Calculated properties

crystal  symmetry  measured  functional  result
monoclinic MnCrIr2O5F3  P21/c  -  r²SCAN+U  energy of formation -1.90 eV per atom
triclinic Ag2CoF7  P-1  -  r²SCAN+U  calculated band gap 0.50 eV
orthorhombic K5NaO2Br2  Amm2  -  r²SCAN+rVV10  density 2.64 g/cm³; energy above competing phases 13 meV/atom; cohesive energy 2.98 eV/atom
BaSn4AsTe4  R-3m  -  r2SCAN  density 6.12 g/cm³; energy above competing phases 94 meV/atom; cohesive energy 3.21 eV/atom; states at Fermi level 0.34 per eV per atom
hexagonal MgWN2  P63/mmc  -  HSE06  calculated least direct gap 2.41 eV
kalsilite (KAlSiO4)  P63  -  an optimally tuned hybrid  calculated band gap 8.60 eV
orthorhombic HfTiN2Br2  Pmmn  -  HSE06  calculated band gap 0.92 eV
triclinic Co2F7  P1  -  r²SCANh  calculated least direct gap 2.40 eV; density 3.72 g/cm³
Na2CoGeO4  P2/c  Na2CoGeO4 (Pc): volume = 13.38 Å³/atom (diffraction)  r²SCAN+U  volume 10.3 Å³ per atom
tetragonal Eu2CuBe3Ge4  P-4m2  -  PBE  volume 16.8 Å³ per atom
orthorhombic NaBa2NbO4(O2)  Amm2  -  r2SCAN  calculated band gap 0.29 eV
triclinic TlFeO(OH)3  P1  -  r²SCAN+U+rVV10  density 5.38 g/cm³; energy above competing phases 98 meV/atom